C4H6Mn2O6 (P21/c): theory against experiment

Volume
- calculated, r2SCAN+U+rVV10: 9.49 Å³/atom
- lab: 9.60 Å³/atom (120 K, diffraction)